Calculated properties

[DFT (PBEsol)] TiSi2O6 (space group C222), at 4 GPa: hole effective mass mh* harmonically averaged over directions = 2.027 mₑ
[DFT (PBEsol)] CoPt3Al6 (space group P3m1): average DOS within approximately ±0.2 eV of the Fermi level = 0.313 states/eV per atom
[GLLB-SC] ordered In0.5Ga0.5N (space group P3m1): effective mass of electrons = 0.10 mₑ
[HSE06@PBE] MgHgAs2O7 (space group C2): calculated Eg = 3.3 eV
[PW91] RbAsF6 (space group R-3): calculated Eg = 4.8 eV
[AM05] HfNiGeSi (space group Pmn21), +1.2% biaxial strain in the (010) plane: calculated Eg = 0.0 eV
[WC] Li-Pd-Sn compound LiPd2Sn (space group Fm-3m): average DOS within approximately ±0.2 eV of the Fermi level = 0.396 states/eV per atom, Fermi velocity averaged over the Fermi surface = 8.659 10⁵ m/s
[DFT (PBE)] CsCdClI2 (space group Pmmm): unit-cell parameter a = 4.487 angstrom, unit cell dimension b = 5.273 angstrom, c = 8.258 angstrom, crystallographic density Dx = 4.543 g/cc, ⟨dNN⟩ = 3.083 angstrom, shortest Cs–X distance (X in the first shell) = 4.023 angstrom
[DFT (PBEsol)] NbBGe2 (space group R3m), at 15 GPa: volume = 14 Å³/atom
[PET-OMat-S (machine-learned potential)] WCoGe (tungsten cobalt germanide) (space group P-62m): volume = 14 Å³/atom
[PBE+U] Na4Ag2Fe3O6 (sodium silver iron oxide) (space group C2/c): ΔEf = -1.2 eV/atom
[hybrid DFT (HSE06)] MoReTe4 (molybdenum rhenium telluride) (space group P-6m2), at 3 GPa: net magnetization = 0.2 μB/atom
[vdW-DF] Sc3YIn2Ga3P9 (space group P31m): average DOS within approximately ±0.4 eV of the Fermi level = 0.277 states/eV per atom
[DFT (PBE)] NiAs-type PtSb (space group P63/mmc), -1% biaxial strain in the (11-20) plane: unit-cell parameter a = 4.208 angstrom, c = 5.482 angstrom, crystallographic density Dx = 12.39 g/cc, ⟨dNN⟩ = 2.767 angstrom, shortest Sb–X distance (X in the first shell) = 2.792 angstrom, distance from Sb to its farthest first-shell neighbor = 2.805 angstrom; vs observed: unstrained PtSb (NiAs type, P63/mmc): a = 4.13, c = 5.47 Å (composition may deviate from nominal)
[DFT (r2SCAN)] ScNiP (scandium nickel phosphide) (space group F-43m): modulus of rigidity (Hill average) = 76.46 GPa, Young's modulus (Voigt–Reuss–Hill average) = 191.6 GPa, C11 = 229.1 GPa, C12 = 79.36 GPa, C44 = 77.54 GPa
[PW91] Nb-Ru compound NbRu (space group R-3m): volume = 16 Å³/atom; vs observed: NbRu (P4/mmm): volume = 15.88 Å³/atom (diffraction)
[r2SCAN+rVV10] Se (space group C2/m): volume = 23 Å³/atom; vs observed: Se (P21/c): volume = 30.13 Å³/atom (diffraction)
[PET-MAD-S 1.6 (machine-learned potential)] InGaAl2P4 (space group Pm), -0.75% uniaxial strain along [010]: volume = 22 Å³/atom
[DFT (PBEsol)] BaO6BrCl (space group Cc), +2.4% biaxial strain in the (010) plane: volume = 18 Å³/atom
[MACE-MPA-0 (machine-learned potential)] GaBP2 (space group P3m1): frequency of the lowest Γ-point optical mode (negative values denote imaginary frequencies) = 120.7 1/cm
[PW91] Sn (space group Pm-3m): Fermi velocity averaged over the Fermi surface = 13.07 10⁵ m/s
[DFT (r2SCAN)] Au-Ag-Sn compound Au2AgSn (space group P-6m2), +0.8% biaxial strain in the (0001) plane: calculated Eg = 0.0 eV
[DFT (PBE)] In2GaAs3 (space group P63mc), -1% biaxial strain in the (0001) plane: unit-cell parameter a = 4.221 angstrom, c = 21.21 angstrom, crystallographic density Dx = 5.319 g/cc, ⟨dNN⟩ = 2.575 angstrom, shortest As–X distance (X in the first shell) = 2.500 angstrom, distance from As to its farthest first-shell neighbor = 2.684 angstrom
[RPBE] CaSO4 (space group F-43m), +1% uniaxial strain along [111]: effective mass of electrons = 0.70 mₑ
[LAK] ordered W0.5Mo0.5O2, 2D sheet (remark: doubtful: it includes the strain energy of another functional's geometry): ΔEf = -2.0 eV/atom
[WC] ordered PbGe0.5Si0.5 (space group C2/m), on the lattice of Sn2GeSi: average DOS within approximately ±0.2 eV of the Fermi level = 0.217 states/eV per atom
[DFT (PBE)] TiCrSe2 (titanium chromium selenide) (space group P-3m1): volume = 18 Å³/atom
[DFT (r2SCAN)] La-Sn compound La3Sn (space group Pm-3m): bulk modulus B = 45 GPa
[GLLB-SC] InGaO3 (space group R3c), +3% biaxial strain in the (0001) plane, other dimensions held (remark: doubtful): hole effective mass mh* harmonically averaged over directions = 1.975 mₑ
[DFT (PBEsol)] Ir3Se8 (space group R-3): ΔEf = -0.3 eV/atom
[RPBE] NiO, sheet, -2.4% uniaxial strain in its plane, at right angles to a shortest lattice vector: average DOS within approximately ±0.2 eV of the Fermi level = 0.632 states/eV per atom, DOS spin polarization near EF = -49.09 %, largest atomic spin magnetic moment = 1.012 μB, ΔE vs. the undeformed cell = 6.552 meV atom⁻¹, uniaxial stress (tension positive) = -2.497 N/m
[DFT (PBE)] LaBiAl2O6 (lanthanum bismuth aluminum oxide) (space group P-3m1): frequency of the lowest Γ-point optical mode (negative values denote imaginary frequencies) = 63.87 1/cm